Simulation summary

DFT-r2SCAN run on Hf4IrNi3 in R-3m, #166 finished: formation energy = -0.56 eV/atom
DFT-PBEsol run on RbKGeF6 in P312, #149 finished: conduction-band effective mass = 0.65 m_e
DFT-HSE06 run on Ba2Si3O8 in P2_1, #4 finished: conduction-band effective mass = 0.46 m_e
HSE06@PBE run on Ga2AlN3 in Cm, #8, ordered, space group Cm, 39% unlike pairs finished: calculated Eg = 3.86 eV; vs measured: Ga2AlN3 (alloy, P63mc): band gap = 4.09 eV (film, photoluminescence peak)